Calculated properties

Formula  Space group  Method  Cell volume per atom [Å3/atom]  observed
γ-Ge3N4  Fd-3m  r2SCAN, at 300 K with vibrations  10.0  -
baghdadite (Ca3ZrSi2O9)  -  HSE06+D3  12.7  volume 13.05 Å³/atom (diffraction)
SrZrO3  Pnma  HSEsol  13.5  volume 13.79 Å³/atom (diffraction)
orthorhombic Cs2Cd3Te4  Ibam  PBE  40.6  volume 37.08 Å³/atom (diffraction)
rhombohedral Na2Ta4O11  R-3c  r2SCAN+D4  12.0  volume 11.99 Å³/atom (diffraction)
hexagonal Laves phase TaFe2  -  PBE+D3  12.5  -
tetragonal Nb5Ga3  I4/mcm  PET-OMat (a learned potential that was trained on PBE), at its own relaxed structure and not DFT's  17.2  volume 16.78 Å³/atom (diffraction)
La2Zr2O7 pyrochlore  -  BLYP  15.0  volume 14.35 Å³/atom (diffraction)